Simulation summary

ordered Cs0.5K0.5PbBr3 (space group Amm2) was studied in GGA-PBEsol, where its electron band mass equals 0.25 m0.
The (100) face of CdBa2As2 (space group Cmc2_1) (t_film = 9.1 Å) was studied in PBE+D3, where its electron affinity χ equals 2.86 eV.
Within PET-OMat-S (machine-learned potential), the point defect Zn_Au (next to 8 Au and 4 Pt) in AuPt (space group P4/mmm) (1/12 substitution) is found to have a substitutional energy of -0.92 eV.
An atomically thin sheet of MoW2S6 (space group Cm) (thickness 1 layer) was studied in rev-vdW-DF2, where its IP equals 5.93 eV.
CsCl-type cesium bromide (space group Pm-3m) was studied in HSE06@PBE, where its computed band gap equals 5.34 eV. As measured, CsBr (Pm-3m) has a band gap of 7.3 eV.
Within PET-OMAD-S (machine-learned potential), the (100) surface of RhCuAl4 (space group I422) (9.0 Å film) is found to have a surface energy σ of 1.67 J m-2.
SnGeBi4Te8 (space group Cm) was studied in HSE06@PBE, where its computed smallest direct gap equals 0.281 eV.
The point defect Va_Ru[0] in RuWN (space group P4/nmm) (24-atom supercell) was studied in LDA, where its density of states within about 0.4 eV of the Fermi energy equals 0.685 states/eV per atom.
Within MACE-MPA-0 (machine-learned potential), the (110) face of Au4Cr (space group I4/m) (t_film = 4.6 Å) is found to have a surface energy σ of 0.91 J m-2.
Within GGA-PBEsol, zirconium nitride (space group P6_3/mmc) is found to have a unit cell dimension a of 3.163 Å, a c-axis length of 5.437 Å, a crystallographic density D_x of 7.418 g cm⁻³, an average nearest-neighbor distance of 2.277 Å and a smallest interatomic separation of 2.277 Å. In the lab, ZrN (fcc, Fm-3m) shows a density of 7.09 g/cm³.
Within HSE03, rutile manganese(II) fluoride (remark: not the ground state; doubtful: the run may have ended in a false, metastable or unconverged electronic or spin state) is found to have a maximum local spin moment of 4.658 μB. Experimentally, it has an ordered moment of 5 μB (rutile, for Mn).
Within GGA-PBEsol, the (001) face of Ni2BaAs2 (space group C2/m) (t_film = 7.8 Å) is found to have a density of states within about 0.2 eV of the Fermi energy of 0.561 states/eV per atom.
A (0001) slab of ruthenium (approx. thickness 13 Å, Fe instead of the outermost Ru) was studied in GGA-PBEsol, where its work function φ equals 4.58 eV.
The point defect Si_Ge[0] in ordered Si0.5Ge0.25Sn0.25 (space group P3m1) (36-atom cell, chemical potentials of the pure elements) was studied in r²SCAN, where its formation energy E_f equals 0.05 eV.
Within MACE-MPA-0 (machine-learned potential), the (001) face of MoGeSi (space group Cmcm) (t_film = 9.3 Å) is found to have a surface energy σ of 1.54 J m-2.
Within GGA-PBEsol, PdCoTe4 (space group P2/m) is found to have a density of states within about 0.4 eV of the Fermi energy of 0.459 states/eV per atom.
RuPtRh2Ni2 (space group C2/m) was studied in GGA-PBE, where its density of states within about 0.4 eV of the Fermi energy equals 1.571 states/eV per atom.
Within SevenNet-0 (machine-learned potential), the (11-20) surface of InGaP2 (space group R-3m) (3.7 Å film) is found to have a surface energy σ of 0.38 J m-2.
The point defect Sb_Si (10-fold site) in CuPdSi2Ge2 (space group R3m) (1/8 substitution) was studied in LDA (remark: doubtful: it includes the strain energy of another functional's geometry), where its substitutional energy equals 0.39 eV.
Within GGA-PBEsol, the (010) face of ordered Sc0.8Al0.2N (space group Immm) (t_film = 8.9 Å) is found to have a surface energy σ of 1.24 J m-2.
Within PBE+D3(BJ), an atomically thin sheet of indium sulfide (space group R-3m) (thickness 1 layer) is found to have a cleavage energy of 0.35 J m-2.
Within GGA-PBE, Ti3Hf2CN4 (space group R3m) is found to have a density of states within about 0.4 eV of the Fermi energy of 0.351 states/eV per atom.
Within GGA-PBEsol, strontium tungstate (space group C2/c) is found to have a unit cell dimension a of 7.645 Å, a cell length b of 11.82 Å and a c-axis length of 5.406 Å.
The point defect Ba_i[0] in ordered Ba0.5Sr0.5TiO3 (space group R3m) (30-atom supercell) was studied in GGA-PBE, where its maximum displacement of a host atom from its unrelaxed position equals 1.417 Å.
Within revPBE+D3(BJ), GaInO3 (space group R3c) is found to have an average volume per atom of 11.4 Å³ per atom. Experimentally, GaInO3 (P63/mmc) has a volume of 11.42 Å³/atom (diffraction).
Within PET-OMat-S (machine-learned potential), the point defect Cl_Br[0] in ordered KBr0.5Cl0.5 (space group P4/mmm) (32-atom cell, chemical potentials of the pure elements) is found to have a formation energy E_f of -0.47 eV.
AlGaScInO6 (space group Cm) was studied in GGA-PBE, where its InGa2AlO6–InSc2AlO6 mixing energy (Cm endmembers as reference) equals -53.96 meV atom⁻¹.
Within revPBE, HfAlN2F (space group P-6m2) is found to have a computed smallest direct gap of 1.954 eV.
In substituting for Si in Ge3Si3N8 (space group P-6) (1 in 6) was studied in MACE-MPA-0 (machine-learned potential), where its substitutional energy equals 5.00 eV.
Within PBE+D3, an atomically thin sheet of ordered InSe0.5S0.5 (space group P3m1) (2-layer-thick film) is found to have a m_h* (harmonic average over directions) of 2.535 m0.
The point defect Al_Cd in CdB4Sn (space group Pmmm) (1/4 substitution) was studied in GGA-PBEsol, where its density of states within about 0.4 eV of the Fermi energy equals 0.268 states/eV per atom.
Ta5Ge3 (space group I4/mcm) was studied in r²SCAN, where its density of states within about 0.4 eV of the Fermi energy equals 0.349 states/eV per atom.